- GaP (gallium phosphide) (#166), -2.4% biaxial strain in (10$\bar{1}$0), no Poisson relaxation: LDA m$_e$* 0.25 m0; vs measured: unstrained GaP (zincblende, F-43m): electron mass 0.35 m_e
- TaTiC$_2$ (tantalum titanium carbide) (#123): revPBE density of states within about 0.2 eV of the Fermi energy 0.306 states/eV per atom, mean carrier speed at the Fermi energy 6.831 10⁵ m/s
- TiTaNi2Si4 (P2/m): vdW-DF-cx density of states within about 0.2 eV of the Fermi energy 0.523 states/eV per atom
- CdSnS$_2$ (cadmium tin sulfide) (#129), P = 2 GPa: rVV10 volume per atom 23 Å³/atom
- Cu2AlGaS4 (P-3m1): PBE density ρ 3.764 g/cm³, average nearest-neighbor distance ⟨d$_{NN}$⟩ 2.222 Å, cell length a 3.609 Å, c-axis length 13.77 Å, average of the 4 shortest interatomic distances from the S site 2.377 Å
- cubic SrTiO$_3$: PBE (remark: doubtful) harmonic average of the effective mass of holes over crystal directions 1.157 m0
- Zr$_3$SiO$_8$ (#25): PBEsol volume per atom 11 Å³/atom
- FePt$_2$Ni$_5$ intermetallic (#123), biaxially strained by +1.5% in the (001) plane: PBEsol computed band gap 0.0 eV
- SrCl$_2$ (strontium chloride) (#141): SevenNet-l3i5 (machine-learned potential) formation energy per atom -2.5 eV/atom; vs measured: SrCl2 (cubic, Fm-3m): formation enthalpy -828.9 kJ/mol (298 K)
- CaTiO$_2$S (#156): GW (G₀W₀@PBEsol) computed minimum vertical band gap 3.429 eV
- kotoite (Mg$_3$B$_2$O$_6$), +1.5% biaxial strain in (010), no Poisson relaxation: WC computed band gap 5.1 eV
- VTiCN (#123), under uniaxial strain of -1% in the [001] direction: PBEsol cell length a 2.970 Å, c-axis length 4.101 Å, density ρ 5.729 g/cm³, average nearest-neighbor distance ⟨d$_{NN}$⟩ 2.050 Å, d$_{min}$(C–first shell) 2.050 Å, distance from carbon to the furthest atom in its first coordination sphere 2.100 Å
- ZrVCSn (#25): PBE computed band gap 0.0 eV
- trigonal MoVSSe3 (P3m1), +2% biaxial strain in the (0001) plane: PBE+D3(BJ) cell length a 3.314 Å, c-axis length 12.20 Å, density ρ 5.955 g/cm³, average nearest-neighbor distance ⟨d$_{NN}$⟩ 2.473 Å, d$_{min}$(V–first shell) 2.362 Å, distance from vanadium to the furthest atom in its first coordination sphere 2.511 Å
- yuanjiangite (AuSn), P = 2 GPa: PBEsol volume per atom 22 Å³/atom; vs measured: AuSn (P63/mmc) at ambient pressure: volume 22.35 Å³/atom (diffraction)
- ordered ZrGa$_{1.5}$Al$_{1.5}$ (#119): r2SCAN density of states within about 0.2 eV of the Fermi energy 0.238 states/eV per atom